HSE06, on the structure from r²SCAN+U, of the electrons alone, at long wavelengths predicts that Fe3Al2Si3O12 garnet has a refractive index anisotropy (Δn) of 0.000 and a n of 1.819. In experiments on it, the refractive index is 1.83 (at 589 nm). r²SCAN predicts that Na3Nb12O31 (space group Pm, monoclinic) has a net magnetization of 0.00 Bohr magnetons per atom. r²SCAN gives Ti7WN8 (space group Fm-3m, cubic) a net magnetization of 0.00 Bohr magnetons per atom. a calculation of effective masses (r²SCAN on HSE06's structure, without spin-orbit coupling) predicts that alpha-strontium phosphate has a DOS effective mass of electrons mde of 0.47 m0, a m*_DOS,h of 5.51 m0, a mean hole effective mass mh* of 3.04 m0, a minimum CB to CB+1 separation ΔE_min around the CBM of 0.42 eV, an effective electron mass mn* in the direction of lowest mass of 0.45 m0 and a heaviest principal electron mass of 0.54 m0. r²SCAN+U predicts that BaMo4O8(PO4)2 (space group I-42m) has a bulk modulus K of 62 GPa. r²SCAN predicts that CoZnGa2 (space group P42/mnm) (temperature: 300) (remark: without scattering by electrons; metallic, and in good metals electrons carry most of the heat; the lattice part leaves out scattering by electrons, so may be too high) has a largest eigenvalue of κ_lat (r2SCAN, phonon BTE, T = 300 K) of 2.82 W/m·K, a lattice contribution to the thermal conductivity at 300 K (directional average, single isotope per element, r2SCAN + BTE) of 2.58 W/m·K, a r2SCAN phonon thermal conductivity in the a direction at 300 K from Boltzmann transport theory of 2.82 W/m·K, a κ_lat,b (300 K, BTE, r2SCAN) of 2.82 W/m·K and a r2SCAN BTE lattice thermal conductivity along c at 300 K of 2.05 W/m·K. r²SCAN predicts that Mo3Te4 (space group R-3, rhombohedral) has a mean atomic volume of 26.4 Å³/atom. Experiment gives it a volume of 24.94 Å³/atom (293 K, diffraction). r²SCAN gives TaNiOs (space group P63/mmc, hexagonal) a density ρ of 17.14 g/cm^3, an energy above the convex hull of competing phases of -52 meV per atom, a cohesive energy per atom of 7.29 eV/atom and a DOS at the Fermi level of 0.39 per eV per atom. r²SCAN+rVV10 gives Cu3GaTe4 (space group I-42m) (temperature: 300) a Γ_4ph/Γ_total of heat-carrying phonons at 300 K (r2SCAN, BTE) of 19.8 % and a Λ50 at 300 K (phonon BTE, r2SCAN) of 163.2 nm. HSE06 predicts that half-Heusler TaRhSn has a theoretical band gap Eg of 1.63 eV. r²SCAN+U+rVV10 predicts that NaNiIO6 (space group P312, trigonal) has a G of 44 GPa and a Young's modulus of 111 GPa. r²SCAN gives Er2Rh12Ge7 (space group P-6, hexagonal) (remark: 4f moments left out) a net magnetization of 0.00 Bohr magnetons per atom. r²SCAN predicts that SrTa2O6 (space group Pnma) has a bulk modulus K of 137 GPa. r²SCAN gives Cd4ZnS5 (space group R3m, rhombohedral) (remark: without LO-TO splitting) a maximum zone-center phonon frequency (no LO-TO splitting) of 326 1/cm. r²SCAN gives TiSnSb (space group Fddd, orthorhombic) a G of 53 GPa and a Young's modulus of 134 GPa. HSE06 predicts that HfZr2N4 (space group Pnma, orthorhombic) has a theoretical direct band gap of 1.96 eV and a theoretical energy gap including spin-orbit interaction of 1.96 eV. PBEsol predicts that the (010) surface of HfCrB4 (space group Cmmm) has a vacuum work function of 4.54 eV. HSEsol gives Al2SbP (space group P-4m2) a mean atomic volume of 24.2 Å³/atom. HSE06 predicts that BaSrZnWO6 (space group F-43m, cubic) has a theoretical direct band gap of 4.58 eV and a theoretical energy gap including spin-orbit interaction of 4.43 eV. In experiments on BaSrZnWO6 (Fm-3m), the band gap is 3.5 eV (powder, 295 K, diffuse reflectance). r²SCAN predicts that Fe2P-type Mn2P (space group P-62m) has a density ρ of 6.26 g/cm^3, an energy above the convex hull of competing phases of 13 meV per atom, a cohesive energy per atom of 3.82 eV/atom and a DOS at the Fermi level of 0.48 per eV per atom. Measurements on it find a density of 6.333 g/cm³ (X-ray). r²SCAN gives the (1 1 0) facet of TaNi4Al3 (space group Im-3m, cubic) (non-spin-polarized) a γ_surf of 1.75 J m-2. r²SCAN predicts that ScNbP (space group Pnma, orthorhombic) has a bulk modulus K of 148 GPa. r²SCAN+rVV10 predicts that Sr2Al2O5 (space group Ima2, orthorhombic) has a density ρ of 4.63 g/cm^3, an energy above the convex hull of competing phases of 32 meV per atom and a cohesive energy per atom of 6.12 eV/atom. r²SCAN+rVV10, for the best-conducting or the mean polarisation predicts that Sr2Au3As (space group Imm2, orthorhombic) (remark: above a zero of ε1 at 1.19 eV that is too damped to count) has an energy ħω_pl of the lowest plasma resonance (highest-conductivity or mean polarisation) of 11.72 eV. r²SCAN+D4 gives zirconium pentatelluride (ZrTe5) (space group Cmcm, orthorhombic) a net magnetization of 0.00 Bohr magnetons per atom. r²SCAN+rVV10, for the best-conducting or the mean polarisation gives MgAs2 (space group C2/m, monoclinic) an energy ħω_pl of the lowest plasma resonance (highest-conductivity or mean polarisation) of 17.27 eV. r²SCAN gives CoBe2 (space group Cmcm, orthorhombic) an E_form of -0.22 eV/atom. r²SCAN predicts that NaBa3O (space group Amm2) (remark: the magnetic order is undecided) has a net magnetization of 0.13 Bohr magnetons per atom. r²SCAN+rVV10 predicts that rhombohedral yttrium oxyfluoride has a mean atomic volume of 13.0 Å³/atom. Experimentally, it has a volume of 13.10 Å³/atom (diffraction). r²SCAN+rVV10 predicts that the (11-20) facet of InSbF6 (space group R-3, rhombohedral) has a γ_surf of 0.19 J m-2. HSE06 with spin-orbit coupling predicts that NaAuSe2 (space group P21/c) has an E_inv (HSE06, negative for inverted bands) of 2.14 eV, an Eg (HSE06+SOC) of 1.56 eV and a topologically nontrivial band gap calculated with HSE06 of 0.00 eV. r²SCAN gives LuCu4In (space group F-43m) a net magnetization of 0.00 Bohr magnetons per atom.